When ordered Sc0.5Ga0.5N in No. 166 is calculated with PBE (remark: without LO-TO splitting), the highest zone-center phonon frequency is 621 cm⁻¹.
When GeSi2 in I-4m2 is calculated with PET-OMAD-S (machine-learned potential), the volume is 20.8 Å³ per atom.
We ran MACE-MPA-0 (machine-learned potential) on Ag2CuSn in No. 25 and found that its volume is 17.9 Å³ per atom.
When ordered Mg0.75Zn0.25O in No. 221 is calculated with r2SCAN (remark: doubtful: it includes the strain energy of another functional's geometry), the formation energy is -2.67 eV per atom.
Measurements on Ga2O3 (R-3c) find a band gap of 5.1 eV (α, corundum). When α-gallia is calculated with WC, the theoretical band gap is 2.66 eV.
When ZrTa7C8 in No. 10 is calculated with PBEsol, the volume is 11.2 Å³ per atom.
When a sheet of MgP2SnS6 (+1.6% biaxial strain in its plane) is calculated with LDA, the theoretical band gap is 1.77 eV.
When PdTe2 (P-3m1) is measured, the volume is 23.90 Å³/atom (113 K, diffraction). We ran BLYP on palladium ditelluride (PdTe2) in No. 164 and found that its volume is 28.3 Å³ per atom.